Calculated properties

orthorhombic NaBF₄ (uniaxial [001] strain of +2.4%, laterally clamped) was studied in DFT-LDA, where its energy relative to the unstrained cell equals 1.764 meV/atom and its uniaxial stress, positive in tension equals 1.846 GPa. NaSrHfNbO6 in F-43m was studied in HSE06 hybrid DFT, where its calculated band gap equals 4.0 eV. Zr₆CSb in R3̄, rhombohedral was studied in r2SCAN meta-GGA, where its elastic constant C33 equals 198.0 GPa, its elastic constant C44 equals 52.03 GPa, its Poisson's ratio (Hill average) equals 0.285, its longitudinal speed of sound in a polycrystal equals 5.262 km/s, its transverse speed of sound in a polycrystal equals 2.885 km/s and its elastic Debye temperature equals 347.1 K. Within SevenNet-0 (machine-learned potential), TaNi₂B₄ in Immm, orthorhombic is found to have a bulk modulus of 245 GPa. Mn₅Fe in Cm, monoclinic ((100) plane strained biaxially by -1.6%) was studied in PET-OMat-S (machine-learned potential), where its energy relative to the unstrained cell equals 6.914 meV/atom and its mean in-plane stress, positive in tension equals -6.674 GPa. Within PET-OMat-S (machine-learned potential), Pb₂Cd₃S₃Se₂ in R3m, rhombohedral (remark: without LO-TO splitting) is found to have a highest zone-center phonon frequency of 267 cm-1. Cr₃GaN in Cmcm, orthorhombic was studied in r2SCAN meta-GGA (remark: doubtful), where its density of states within about 0.2 eV of the Fermi level equals 0.358 states/eV per atom, its spin polarisation near the Fermi level equals 2.42 % and its largest spin moment on one atom equals 2.529 μB. Within optPBE-vdW, IrCu₁₁ in C2/m, monoclinic is found to have a density of states within about 0.4 eV of the Fermi level of 0.395 states/eV per atom. Within GGA-PBEsol, Ga₅C₃N in P6₃mc, hexagonal (remark: doubtful) is found to have a mean electron effective mass of 0.14 m_e. MnPtP in P4/nmm, tetragonal was studied in BEEF-vdW, where its density of states within about 0.2 eV of the Fermi level equals 0.660 states/eV per atom, its spin polarisation near the Fermi level equals -33.13 %, its largest spin moment on one atom equals 2.272 μB, its magnetocrystalline anisotropy (positive for an easy axis) equals -0.344 meV/atom, its magnetocrystalline anisotropy per volume (positive for an easy axis) equals -4.061 MJ/m³ and its orbital moment of the most magnetic element equals 0.016 μB. Within GGA-PBEsol, P3-NaVS₂ (uniaxial [112̄0] strain of -2%) (remark: not the ground state) is found to have a volume of 18 Å³/atom. As measured, unstrained NaVS2 (R3m) has a volume of 16.98 Å³/atom (diffraction). AgCdF₃ in Pm3̄m, cubic was studied in GGA-PBEsol, where its mean electron effective mass equals 0.42 m_e.